* hexagonal SnC (space group P6$_{3}$mc): WC calculated lowest direct band-gap energy E$_{dir}$ 0.916 eV
* MgZnO2 (space group P-4m2), -1% biaxial strain in the (001) plane: PBEsol0 calculated lowest direct band-gap energy E$_{dir}$ 4.415 eV [measured: MgZnO2 (alloy, P63mc): band gap 4.5 eV (film)]
* trigonal In$_{4}$ScSbAs$_{5}$N (space group P3m1): r2SCAN meta-GGA volume 27 Å3/atom
* rhombohedral BiAlO$_{3}$ (space group R3c): DFT (PBE) volume 11 Å3/atom
* AsI3 (space group R-3), +0.8% uniaxial strain along [1-100]: r2SCAN+D3(BJ) energy difference ΔE with respect to the unstrained lattice 0.147 meV atom⁻¹, uniaxial tensile stress (negative in compression) 0.165 GPa
* 19H-SiC (space group P3m1), +3% biaxial strain in the (0001) plane, other dimensions held: r2SCAN meta-GGA mean nearest-neighbour distance 1.902 angstrom, shortest C nearest-neighbour distance 1.898 angstrom, longest C bond length in the first coordination shell 1.932 angstrom
* α-Li$_{2}$O: DFT (PBE) volume 8 Å3/atom [measured: volume 8.22 Å³/atom (diffraction)]
* monoclinic CaLa$_{2}$TiO$_{6}$ (space group P2$_{1}$/c), uniaxial [010] strain of +1.5%: r2SCAN meta-GGA (remark: doubtful: the differences between the cells may be largely numerical noise or rounding) m$_{e}$* 1.88 mₑ